First-principles data

| compound | space group | case | theory | ΔEf [eV per atom] | observed |
|---|---|---|---|---|---|
| RbAgTe | P4/nmm | - | r2SCAN+rVV10 | -0.72 | - |
| Ce₂RuN₃ | Immm, #71 | - | r²SCAN | -1.31 | - |
| rubidium tetrathiotungstate | Pnma, #62 | - | r²SCAN | -1.18 | - |
| Bi2Ti2PoS4 | P-6m2 | - | r2SCAN+D4 | -0.95 | - |
| Mg₂Pt | I4/mcm, #140 | - | r²SCAN | -0.74 | formation enthalpy = -195.6 kJ/mol (powder, 298 K, solution calorimetry in tin) |
| CsAu2Zn | R-3m | - | r2SCAN+rVV10 | -0.25 | - |
| YReB₂ | Pnma, #62 | - | r²SCAN | -0.58 | - |
| CoSc(BO₃)₂ | R32, #155 | - | r2SCAN+rVV10 | -2.62 | - |
| ordered Hf₀.₅Zr₀.₅Cl₃ | P3̄1m, #162 | - | r2SCAN+D4 | -2.07 | - |
| Tl₂In₂Te₃ | R3̄m, #166 | nonmagnetic calculation | r2SCAN+rVV10 | -0.36 | - |
| CdIn2SiP4 | I-42m | - | r²SCAN | -0.33 | - |
| KZnSb | P63/mmc | - | r2SCAN+rVV10 | -0.50 | - |
| chalcopyrite cadmium tin diphosphide | I4̄2d, #122 | - | r²SCAN | -0.18 | formation enthalpy = -89.8 kJ/mol, or -0.233 eV/atom |
| Nb3N4 | Amm2 | - | GGA-PBEsol | -1.16 | - |
| ordered Cs₀.₅Rb₀.₅N₃ | P4/mbm, #127 | - | r²SCAN | -0.18 | - |
| Sr2PtAs | Fm-3m | - | r²SCAN | -0.90 | - |